* orthorhombic Au8Ag3Al2 (Cmmm): r²SCAN mean atomic volume 18.5 Å3/atom
* monoclinic NaSbSeS (P2/m): GGA-PBEsol mean atomic volume 23.9 Å3/atom
* trigonal ordered Ag2Al0.5Ga0.5 (P321): r²SCAN mean atomic volume 16.6 Å3/atom
* monoclinic ordered Sr0.5Ca0.5I2 (P2/m): r²SCAN+D3(BJ) mean atomic volume 43.1 Å3/atom
* orthorhombic LaFe2AsN (Cmcm): r²SCAN (remark: doubtful: a missing or small moment may come from starting with too little spin, or none) mean atomic volume 14.3 Å3/atom
* Ni5AlAs (P4/mmm): GGA-PBEsol mean atomic volume 11.7 Å3/atom
* monoclinic Cs4Li4Se3S (Cm): r²SCAN mean atomic volume 38.2 Å3/atom
* rhombohedral Co4Cu3 (R-3m): GGA-PBEsol mean atomic volume 10.8 Å3/atom
* La3Te2S (P-3m1): r²SCAN mean atomic volume 31.2 Å3/atom
* monoclinic InGaAl2BSb5 (Cm): PET-MAD-S 1.6 (machine-learned potential) mean atomic volume 27.7 Å3/atom
* ZrCo4Ge6 (I-42m): r²SCAN+rVV10 mean atomic volume 14.5 Å3/atom
* tetragonal LuCo2Ge2 (I4/mmm): r²SCAN mean atomic volume 15.0 Å3/atom
* orthorhombic PtAu3B4 (C222): GGA-PBEsol mean atomic volume 14.1 Å3/atom
* tetragonal Rh3Pt (I4/mmm): GGA-PBEsol (remark: doubtful: it relaxed to a cell whose proportions differ from the given one's by over 8%) mean atomic volume 13.9 Å3/atom
* CoIr5Cu2Al6 (Pm): r²SCAN (remark: doubtful) mean atomic volume 13.8 Å3/atom
* hexagonal MgO (P63mc): BEEF-vdW mean atomic volume 12.3 Å3/atom [experiment: MgO (Fm-3m): volume 9.28 Å³/atom (77 K, diffraction)]
* ScPd2In7 (I4/mmm): SevenNet-0 (machine-learned potential) mean atomic volume 22.9 Å3/atom
* trigonal InGa3P3Sb (P3m1): GGA-PBEsol mean atomic volume 23.4 Å3/atom
* tetragonal Cd2SePo (I-42d): GGA-PBEsol mean atomic volume 32.4 Å3/atom
* rhombohedral Hf2TiTe6 (R-3): rVV10 mean atomic volume 30.3 Å3/atom
* tetragonal Ni5AuIn2 (I4/mmm): r²SCAN (remark: doubtful) mean atomic volume 13.6 Å3/atom
* orthorhombic ordered Rb0.5K0.5Au (Amm2): r²SCAN mean atomic volume 34.3 Å3/atom
* hexagonal Ba6GaBiSb (P-6): GGA-PBEsol mean atomic volume 40.9 Å3/atom
* orthorhombic CaAu5Ge2 (Immm): GGA-PBEsol mean atomic volume 19.5 Å3/atom